Computed values

| Crystal | Symmetry | System | Functional | Computed largest energy gap near the Fermi level [eV] | Computed HOMO-LUMO energy gap ΔEHL [eV] | experimental value |
|---|---|---|---|---|---|---|
| GaN | - | Al at the Ga position, 1 in 24 | r²SCAN+rVV10 | 2.454 | 2.454 | undoped GaN (wurtzite, P63mc): band gap 3.5 eV |
| rhombohedral Al4P3As | R3m, no. 160 | In at the Al position (site 3 of 4), 1 in 16 | PBE+D3(BJ) | 1.437 | 1.437 | - |
| cubic RbCaF3 | - | - | HSE | 8.691 | 8.691 | band gap 10.9 eV |
| trigonal Al4TeSeS2 | P3m1, no. 156 | neutral S vacancy (site 2 of 2), 72-atom cell | rVV10 | 0.362 | 0.362 | - |
| cubic AlP | Pa-3, no. 205 | neutral P vacancy, 32-atom cell | r²SCAN | 0.817 | 0.000 | undoped AlP (zincblende, F-43m): band gap 2.42 eV (300 K, indirect) |
| α-CuAlCl4 | - | - | LDA | 2.503 | 2.503 | optical gap 4.3 eV (powder, diffuse reflectance edge) |
| rhombohedral Ge2STe | R3m, no. 160 | neutral antisite Ge on the Te sublattice, 28-atom cell | r²SCAN | 0.669 | 0.000 | - |
| orthorhombic W2S3Se | Pmm2, no. 25 | - | PBE+D3(BJ) | 0.856 | 0.856 | - |